Ge4S7Se (space group P3m1), +3% biaxial strain in the (0001) plane, other dimensions held by PBE+D2 (remark: doubtful: the gap is so narrow that the bands may be crossed or inverted) => calculated minimum direct energy gap 0.629 eV
ordered Sr0.5Ca0.5Te (space group P4/mmm, No. 123) by PBEsol+D3 => B_0 45 GPa
MoNbSe2Te2 (space group P3m1, No. 156) by PBE+D3(BJ) => density of states N(E) averaged over approximately E_F ± 0.2 eV 0.576 states/eV per atom
HgZnS2 (space group Cm), -0.8% biaxial strain in the (001) plane by PET-MAD-S 1.6+D3(BJ) (machine-learned potential) => atomic volume 22.1 Å³ per atom
Zn2Hg2PbS5 (space group Imm2, No. 44) by revTPSS => electron band mass 0.44 m_e
B2 AlSc (space group Pm-3m, No. 221) by rev-vdW-DF2 => B_0 77 GPa
CuCsBr3 (space group P6_3/mmc, No. 194) by PET-OMat-S (machine-learned potential) (remark: without LO-TO splitting) => highest Γ-point phonon frequency 162 cm⁻¹
ZrCaLi2O4 (space group P-3m1, No. 164) by DFT-LDA => atomic volume 12.7 Å³ per atom
ordered Mg0.25Hg0.75S (space group Pm, No. 6) by vdW-DF-C09 => electron band mass 0.06 m_e
ordered Sc0.5Al0.5N (space group P3m1, No. 156) by DFT (PBE) => wavenumber of the lowest-lying optical phonon at the Brillouin zone centre (negative if imaginary) 203.0 cm⁻¹, relative permittivity ε_r (electronic contribution, averaged over directions) 5.858, isotropically averaged refractive index n(λ → ∞) 2.420, double refraction (n_e − n_o) -0.008
PdHg3Mn4 (space group Im-3m, No. 229) by AM05 (remark: doubtful: the average over energy may be far from the value at the Fermi level itself, and can even change the other way) => density of states N(E) averaged over approximately E_F ± 0.4 eV 0.658 states/eV per atom
ordered Ga0.75Al0.25P0.5Sb0.5 (space group Pmm2, No. 25) by HSE06@PBE => calculated bandgap 0.79 eV
Ga2InYO6 (space group P-3m1, No. 164), on the lattice of ScInGa2O6 by DFT (PBEsol) => calculated minimum direct energy gap 2.635 eV
GeSe, sheet, +1.5% uniaxial strain along a shortest lattice vector by DFT (PBEsol) => in-plane transverse strain -1.039 %
GeSi2N4 (space group P2_1/m, No. 11), +0.5% uniaxial strain along [001] by GFN1-xTB (tight binding) => hole effective mass (harmonic mean over directions) 2.104 m_e, E_strain 0.194 meV per atom, uniaxial stress (+ tensile, − compressive) 1.052 GPa
hübnerite (WMnO4), spins alternating (100) planes by DFT (PBEsol) => largest local spin magnetic moment μ_spin 4.230 μB, total energy relative to the ferromagnetically initialized calculation -59.73 meV per Mn atom [observed: WMnO4 (wolframite, monoclinic P2/c): ordered moment = 4.5 μB (for Mn, 9 K, neutron diffraction)]
ordered ZnSe0.5S0.5 (space group P-4m2, No. 115), +2% biaxial strain in the (001) plane, other dimensions held by DFT (PBEsol) => calculated bandgap 1.41 eV
ordered BaZr0.5Ti0.5O3 (space group Fm-3m, No. 225), +1% biaxial strain in the (001) plane by PET-OMat-S (machine-learned potential) => E_strain 2.634 meV per atom, mean in-plane stress σ_∥ (positive = tensile) 2.937 GPa
WSiO4 (space group I4_1md, No. 109) by DFT-LDA => formation enthalpy -2.64 eV per atom
Ni6CoMn (space group P4/mmm, No. 123) by LAK (remark: doubtful: it includes the strain energy of another functional's geometry) => formation enthalpy -0.06 eV per atom
PtIn2 (space group Fm-3m), -1% biaxial strain in the (001) plane by r2SCAN meta-GGA => wavenumber of the lowest-lying optical phonon at the Brillouin zone centre (negative if imaginary) 132.9 cm⁻¹
monoclinic GaInO3 (space group C2/m, No. 12), -1.5% biaxial strain in the (001) plane by DFT (PBEsol) => atomic volume 12.1 Å³ per atom [observed: unstrained GaInO3 (P63/mmc): volume = 11.42 Å³/atom (diffraction)]
HgCs2O2 (space group I4/mmm, No. 139) by r2SCAN meta-GGA (remark: doubtful: it includes the strain energy of another functional's geometry) => formation enthalpy -1.15 eV per atom
AlSiGeNbO8 (space group I-4m2, No. 119) by r2SCAN meta-GGA => atomic volume 10.1 Å³ per atom
NiTi2S4 (space group C2/m) by revPBE => density of states N(E) averaged over approximately E_F ± 0.2 eV 0.376 states/eV per atom
CoPd2NiGe4 (space group Pm), at 9 GPa by DFT (PBE) => density of states N(E) averaged over approximately E_F ± 0.2 eV 0.292 states/eV per atom
NiSi (space group Pmmn), +1% uniaxial strain along [010] by PET-OMat-S (machine-learned potential) => atomic volume 11.6 Å³ per atom [observed: unstrained NiSi (Pnma): volume = 12.10 Å³/atom (diffraction)]
HfSiO4 (space group Cmmm, No. 65) by GW (G₀W₀@PBE) => calculated bandgap 3.82 eV [observed: HfSiO4 (amorphous): band gap = 6.0 eV]
ZnBeSe2 (space group R3m, No. 160) by HSE06@PBE => calculated bandgap 3.34 eV
2H-SiC (space group P6_3mc, No. 186), +1.5% biaxial strain in the (0001) plane, other dimensions held by r2SCAN meta-GGA => wavenumber of the lowest-lying optical phonon at the Brillouin zone centre (negative if imaginary) 270.9 cm⁻¹
Nb3ZrSi4 (space group Pmm2, No. 25) by PET-MAD-S 1.6 (machine-learned potential) => formation enthalpy -0.40 eV per atom
ordered InP0.25As0.75 (space group Pmm2, No. 25) by DFT-LDA => a-axis lattice constant 4.215 Å, cell parameter along the b axis 8.447 Å, cell parameter along the c axis 5.962 Å, density ρ 5.594 g/cc, nearest-neighbor distance averaged over all atoms 2.564 Å